| Crystal | Space group | Case | Functional | Remark | Highest zone-center phonon frequency [cm-1] | experiment |
|---|---|---|---|---|---|---|
| rhombohedral ordered InSe<sub>0.5</sub>S<sub>0.5</sub> | No. 160 | - | rev-vdW-DF2 | without LO-TO splitting | 258 | - |
| rhombohedral SnZrCl<sub>6</sub> (tin zirconium chloride) | No. 148 | - | DFT-LDA | without LO-TO splitting | 328 | - |
| MgHf2Pt2 | Immm | - | PET-OMat-S (machine-learned potential) | without LO-TO splitting | 377 | - |
| tetragonal BaClKSe | No. 123 | - | r²SCAN | without LO-TO splitting | 157 | - |
| tetragonal Ca-La-Ru-Sn compound CaLaRu<sub>2</sub>Sn<sub>2</sub> | No. 99 | (001) biaxial strain, ε<sub>∥</sub> = +4.5%, ε<sub>⊥</sub> = 0 | MACE-MPA-0 (machine-learned potential) | without LO-TO splitting | 156 | - |
| cubic ordered LiCl<sub>0.75</sub>Br<sub>0.25</sub> | No. 221 | - | GGA-PBEsol | without LO-TO splitting | 303 | - |
| tetragonal Cu-In compound CuIn<sub>5</sub> | No. 123 | in the AuIn<sub>5</sub> lattice | r²SCAN | without LO-TO splitting | 107 | - |
| Zr8Co2NiPd | P422 | - | EAM (force field) | without LO-TO splitting | 259 | - |
| tetragonal Al<sub>4</sub>GaN<sub>2</sub>P<sub>3</sub> | No. 119 | - | HSE | without LO-TO splitting | 622 | - |
| monoclinic Se<sub>2</sub>Te | No. 12 | under uniaxial strain of +2% in the [001] direction, other dimensions fixed | r2SCAN+D3(BJ) | without LO-TO splitting | 222 | - |
| antiperovskite AlCTi<sub>3</sub> | - | - | DFT-LDA | without LO-TO splitting | 729 | - |
| tetragonal Hf-Rh-Au compound Hf<sub>4</sub>RhAu | No. 123 | - | GGA-PBEsol | without LO-TO splitting | 172 | - |
| ScCoFeGe2 | I-4m2 | -0.75% biaxial strain in the (001) plane | DFT-LDA | without LO-TO splitting | 360 | - |
| tetragonal Sc-Mg-Pt-Al compound ScMgPt<sub>2</sub>Al | No. 119 | - | HSE | without LO-TO splitting | 409 | - |
| trigonal Ti<sub>2</sub>VC<sub>3</sub> (titanium vanadium carbide) | No. 164 | - | GGA-PBEsol | without LO-TO splitting | 702 | - |
| orthorhombic GeSi<sub>5</sub> | No. 44 | at 4 GPa | GGA-PBEsol | without LO-TO splitting | 522 | - |
| rhombohedral Ta-Ir-Co compound Ta<sub>2</sub>IrCo<sub>3</sub> | No. 166 | - | HISS | doubtful: the cells may be in different spin or electronic states, so their differences needn't come from the stated change; without LO-TO splitting | 433 | - |
| rhombohedral TaHfC<sub>2</sub> (tantalum hafnium carbide) | No. 160 | - | SevenNet-0 (machine-learned potential) | without LO-TO splitting | 660 | - |
| trigonal Ru-Cu-Ni compound RuCu<sub>3</sub>Ni<sub>2</sub> | No. 156 | - | PET-OMat-S (machine-learned potential) | without LO-TO splitting | 272 | - |
| cubic Be<sub>3</sub>HgTe<sub>4</sub> (beryllium mercury telluride) | No. 215 | (110) biaxial strain, ε<sub>∥</sub> = +3%, ε<sub>⊥</sub> = 0 | r²SCAN | without LO-TO splitting | 441 | - |
| L21 Fe<sub>2</sub>MnSi | - | - | r²SCAN | without LO-TO splitting | 348 | - |
| PdAlO2 | P63/mmc | - | GGA-PBEsol | without LO-TO splitting | 775 | - |
| cubic Nb-Ru-Sn compound Nb<sub>6</sub>RuSn | No. 200 | - | GGA-PBEsol | without LO-TO splitting | 257 | - |
| Zn5NiO6 | C2/m | +4.5% shear strain between [100] and [010] | PET-OMat-S (machine-learned potential) | without LO-TO splitting | 489 | - |
| monoclinic ordered In<sub>0.4</sub>Sc<sub>0.6</sub>N | No. 12 | - | r²SCAN | without LO-TO splitting | 598 | - |
| trigonal Pb<sub>2</sub>SSnTe<sub>2</sub> | No. 156 | at 6 GPa | r²SCAN | without LO-TO splitting | 201 | - |
| Zr2TiSb | P4/mmm | - | SevenNet-l3i5 (machine-learned potential) | without LO-TO splitting | 143 | - |
| monoclinic MgV<sub>2</sub>O<sub>6</sub> (magnesium vanadium oxide) | No. 12 | (010) biaxial strain, ε<sub>∥</sub> = -2.4%, ε<sub>⊥</sub> = 0 | r²SCAN | without LO-TO splitting | 1020 | unstrained MgV2O6 (C2/m): highest zone-centre phonon = 925 cm⁻¹ (powder, Raman) |
| monoclinic CSi | No. 12 | uniaxial strain ∥ [100]: -2.4% | r²SCAN | without LO-TO splitting | 974 | unstrained CSi (3C (zinc blende), F-43m): highest zone-centre phonon = 797.5 cm⁻¹ (292 K, FTIR reflectance) |
| isoferroplatinum (FePt<sub>3</sub>) | - | - | DFT-LDA | not the ground state; without LO-TO splitting | 200 | - |
| Al2CO | P-4m2 | -2% biaxial strain in the (001) plane | GGA-PBEsol | without LO-TO splitting | 820 | - |
| Ba2ScO3Cl | P4/nmm | - | r²SCAN | without LO-TO splitting | 623 | - |